Within LDA, the point defect In_Pb in rhombohedral ZnPbS2 (R-3m, #166) (ε_biaxial = -4.5%, strain plane (0001) in the ordered-cell basis, doping level 1/8) is found to have a substitutional energy of 0.05 eV.
a (100)-oriented monoclinic GeSi2N4 surface (P21/m, #11) (13.5-Å-thick slab) was studied in PBEsol, where its VBM depth below vacuum equals 6.93 eV.
Within r2SCAN, the point defect Pb_Al in cubic Al3InAs4 (P-43m, #215) (substituted fraction x = 1/12) (remark: doubtful: it includes the strain energy of another functional's geometry) is found to have a substitutional energy of 2.12 eV.
Within HSE06@PBE, a (100)-oriented orthorhombic GaInN2 surface (Pmn21, #31) (10.2-Å-thick slab) is found to have a calculated smallest direct gap of 1.676 eV. As measured, In0.5Ga0.5N (alloy, wurtzite, P63mc) has a band gap of 1.75 eV (film, 295 K, optical absorption).
Within PBEsol, a neutral Th vacancy in Th2CeO6 (Immm) (36-atom cell) is found to have a calculated widest band gap in the vicinity of the Fermi level of 1.669 eV and a calculated gap between the highest occupied and lowest unoccupied levels of 0.000 eV.
The (010) surface of Ta2O5 (Cmmm) (13.1 Å film) was studied in PBEsol, where its E_vac − E_CBM equals 4.99 eV. In the lab, Ta2O5 (phase not stated) shows an electron affinity of 3.3 eV.
The neutral point defect V_Al (site 2 of 2) in orthorhombic Al3MgB8 (Pmmm, #47) (48-atom supercell, elemental reference states) was studied in LDA (remark: doubtful: it includes the strain energy of another functional's geometry), where its E_form equals 1.08 eV.
Within PBEsol, a slab model of the (100) surface of NbAl3 (niobium trialuminide) (ca. 8 Å thick, outermost aluminum exchanged for tungsten) is found to have a calculated band gap of 0.00 eV.
hexagonal RhCu2Mo (P-6m2, #187) was studied in LDA, where its D(E) averaged from about 0.4 eV below to about 0.4 eV above E_F equals 0.837 states/eV per atom.
The point defect Al_Si in tetragonal Rh2ThSi2 (I4/mmm, #139) (substituted fraction x = 1/10) was studied in r2SCAN, where its lattice constant a equals 4.121 Å, its c lattice constant equals 10.13 Å, its mean distance between the dopant and its 5 nearest neighbours equals 2.480 Å and its ΔV_atom/V_atom equals 0.818 %.
2H-gallium(III) arsenide was studied in r2SCAN, where its lattice constant a equals 3.993 Å, its c lattice constant equals 6.589 Å, its mass density equals 5.279 g/cm^3, its mean nearest-neighbour (NN) spacing equals 2.451 Å and its shortest nearest-neighbor distance equals 2.451 Å. When it is measured, a = 3.989, c = 6.564 Å (powder). When GaAs (zincblende, F-43m) is measured, the density is 5.31 g/cm³ (300 K).
Within r2SCAN, a (110)-oriented cubic CuIrBeLi surface (F-43m, #216) (3.9-Å-thick slab) (remark: doubtful: it includes the strain energy of another functional's geometry) is found to have a surface energy σ of 1.34 J m⁻².
trigonal Zn3Be3Se3Te2S (P31m, #157) was studied in PBEsol, where its bulk modulus equals 65 GPa.
Within rSCAN, monoclinic Sn2ZrHfS8 (C2/m, #12) is found to have a calculated band gap of 0.69 eV.
A slab model of the (110) surface of SnZrS4 (slab thickness ca. 8 Å, Miller indices {100} in the underlying cubic lattice, Se substitution at the outermost S positions) was studied in HSE06@PBE, where its E_vac − E_CBM equals 4.94 eV.
Within r2SCAN, the point defect P_Se in hexagonal TiWSe2Te2 (P-6m2, #187) (25% P substitution) is found to have a D(E) averaged from about 0.4 eV below to about 0.4 eV above E_F of 0.567 states/eV per atom.
Within PBEsol, LiAg2 (P-3m1) is found to have an elastic stiffness constant C13 of 37.59 GPa, an elastic stiffness constant C33 of 125.3 GPa and an elastic stiffness constant C44 of 21.17 GPa.
a (110)-oriented zinc-blende cadmium(II) oxide surface (7.2-Å-thick slab) was studied in MACE-MPA-0 (machine-learned potential), where its surface energy σ equals 0.71 J m⁻². Measurements on CdO (Fm-3m) find a mean surface energy of 0.5 J/m² (rough surface enthalpy from heat of dissolution of powder, heat of solution calorimetry).
Within r2SCAN, the (11-20) surface plane of trigonal LiInTe2 (lithium indium telluride) (P3m1, #156) (11.3-Å-thick slab) (remark: doubtful: it includes the strain energy of another functional's geometry) is found to have a surface energy σ of 0.24 J m⁻².
Within LDA, a (111) film of Mg2Si (about 15 Å thick) is found to have a VBM depth below vacuum of 3.13 eV.
Within LDA, trigonal VBiC2 (P3m1, #156) (remark: doubtful: it includes the strain energy of another functional's geometry) is found to have a formation energy per atom of 0.91 eV per atom.
The (11-20) surface of Hg2SSe (P3m1) (6.4 Å film) was studied in PBEsol, where its calculated band gap equals 1.21 eV.
Within vdW-DF-cx, S substituting for Br in CdI2-type MgBr2 (P-3m1) (under -0.5% of biaxial strain in the (0001) plane, 1 in 18) is found to have a calculated widest band gap in the vicinity of the Fermi level of 4.147 eV and a calculated gap between the highest occupied and lowest unoccupied levels of 0.494 eV. When undoped MgBr2 (P-3m1) is measured, the band gap is 8.2 eV.
trigonal InCuAg2 (P3m1, #156) was studied in PBE, where its D(E) averaged from about 0.2 eV below to about 0.2 eV above E_F equals 0.273 states/eV per atom and its mean carrier speed at the Fermi energy equals 10.74 10⁵ m/s.
Within r2SCAN, triclinic Ag3NaGe2S6 (P1, #1) is found to have a mean Na–neighbor distance (4 nearest neighbors) of 2.757 Å.
Within PBEsol+D3(BJ), a freestanding sheet of Ga8Se5Te2S is found to have a m_e* of 0.17 m_e.
Within PBE+D3, a (11-20)-oriented trigonal ZnCdMgTe3 surface (P3m1, #156) (4.5-Å-thick slab) is found to have a VBM depth below vacuum of 5.59 eV.
The (10-10) surface of ZrTi2 (P6/mmm) (8.1 Å film) was studied in PBEsol, where its calculated band gap equals 0.00 eV.
The (11-20) surface of PdAuSn2 (P-3m1) (6.4 Å film) was studied in PBEsol, where its D(E) averaged from about 0.2 eV below to about 0.2 eV above E_F equals 0.515 states/eV per atom.
The neutral point defect V_Nb in Cr3Si-type RhNb3 (in the rhodium-rich limit, using a cell of 32 atoms) was studied in PBE, where its E_form equals 2.54 eV.
The (100) surface of CaCdF4 (C2/m) (18.7 Å film) was studied in PBEsol+D3, where its VBM depth below vacuum equals 7.86 eV.
Within r2SCAN, Ta6CN5 (Amm2) is found to have a formation energy per atom of -1.22 eV per atom.